As measured, Na2MgPb (P63/mmc) has a band gap of 0 eV (metallic, no gap). When Na2MgPb (P6_3/mmc) is calculated with PW91, the calculated band gap is 0.0 eV.
When AlBN2 (P3m1) (-1% (0001) biaxial strain) is calculated with HSE06@PBE, the calculated band gap is 5.4 eV.
When NbSi6C7 (R3m) is calculated with revPBE, the calculated band gap is 0.0 eV.
We ran HSE06@PBE on ordered In0.5Ga0.5Se (R3m) (+3% (0001) biaxial strain) (remark: doubtful: the step to a band edge, which was taken from another method's bands, may not hold here) and found that its calculated band gap is 0.0 eV.
When MgO (Fm-3m) is measured, the band gap is 7.7 eV (direct, optical). We ran GW (G₀W₀@PBE) on magnesium oxide (MgO) (Fm-3m) and found that its calculated band gap is 6.8 eV.
Experimentally, BiOI (P4/nmm) has a band gap of 1.74 eV (matlockite, indirect). We ran HSE06@PBE on tetragonal bismuth oxyiodide and found that its calculated band gap is 2.3 eV.
We ran r2SCAN meta-GGA on FeAlO3 (R32) (at 6 GPa) and found that its calculated band gap is 1.9 eV.
When PbSnSSe (Amm2) (+1.6% strain applied along the [100] axis) is calculated with DFT-LDA, the calculated band gap is 0.6 eV.
When Ba2TiSnO6 (P4/mmm) is calculated with r2SCAN meta-GGA, the calculated band gap is 2.1 eV.
Experimentally, Ba2In2O5 (Ima2) has an optical gap of 2.94 eV (at an unstated temperature, by diffuse reflectance spectroscopy, on a polycrystal). We ran PBEsol+D3(BJ) on orthorhombic barium indate and found that its calculated band gap is 1.0 eV.
Experiment gives PbTe (Fm-3m) a band gap of 0.19 eV (rock salt, 4 K, earlier experiment). When rock-salt lead telluride is calculated with HSE06 hybrid DFT, the calculated band gap is 1.1 eV.
When GeTe (R3m) is measured, the optical gap is 0.5 eV. We ran DFT (PBE) on α-germanium telluride (R3m) and found that its calculated band gap is 0.6 eV.
When arsenic sulfoiodide (AsSI) (Pnma) (-2% (001) biaxial strain) is calculated with DFT-LDA, the calculated band gap is 1.2 eV.
We ran GW (G₀W₀@PBE) on In3P2As (P3m1) and found that its calculated band gap is 0.8 eV.
When ordered GeS0.5Te0.5 (Cm) (at 6 GPa) is calculated with DFT (PBE), the calculated band gap is 0.2 eV.
Experiment gives AgGaSe2 (I-42d) a band gap of 1.83 eV. We ran HSE06@PBE on chalcopyrite silver gallium selenide and found that its calculated band gap is 1.3 eV.